formula	space group	theory	remark	computed band gap [eV]	measured
(NH₄)₂Ni(H₂P₂O₇)₂·2H₂O	P1̄, No. 2	HSE06	-	6.20	-
Cs₂Ag₂Ni(SCN)₆·2H₂O	P2₁/c, No. 14	HSE06	-	4.36	-
Cl₆K₃Tb	P2₁/c, No. 14	r2SCAN+rVV10	4f levels left out	6.00	-
KBa2PuO6	P21/c	HSE06	-	3.49	-
Bi₃K₃Na₂Sn	Ibca, No. 73	r2SCAN+rVV10	-	0.30	-
Cl₈Mg₃Tl₂	C2/m, No. 12	HSE06	-	5.12	-
Pb2ZrTiO6	I4mm	HSE06	-	3.40	-
La2Ce3PuN6	C2/m	HSE06	-	0.00	-
La₂O₂Pt	I4/mmm, No. 139	HSE06	-	1.39	-
FePt₆Rh₂	P4₂/mnm, No. 136	HSE06	-	0.00	-
Ge₂LiN₃	Cmc2₁, No. 36	HSE06	-	4.38	band gap = 4.16 eV
Te₃YZr	P2₁/m, No. 11	r2SCAN+rVV10	-	0.00	-
Cl₆Na₂RbY	R3, No. 146	HSE06	-	6.74	-
Mn₂PS₆	P3̄1m, No. 162	HSE06	-	0.21	-
AuMn₂Se₄	C2/m, No. 12	HSE06	-	0.00	-
Al₃LuO₈Pb₂	Pn3̄m, No. 224	HSE06	-	4.06	-
C₈H₁₀O₅	P2₁, No. 4	HSE06	-	4.94	-
clinoenstatite-type GeMgO₃	-	HSE06	-	4.59	GeMgO3 (Pbca): optical gap = 5.68 eV (polycrystal, 295 K, diffuse reflectance)
NiSe₂	P3̄m1, No. 164	HSE06	-	0.00	-
Mg4Pt2In5	P2/m	r2SCAN	-	0.00	-
BaBiLi	P6₃/mmc, No. 194	HSE06	-	1.08	-
O₇P₂Ta	Pa3̄, No. 205	HSE06	-	1.52	-
Cr₃Na₄O₈V	R3̄m, No. 166	HSE06	-	2.93	-
AgKS₄Y₂	Cmcm, No. 63	HSE06	-	2.25	-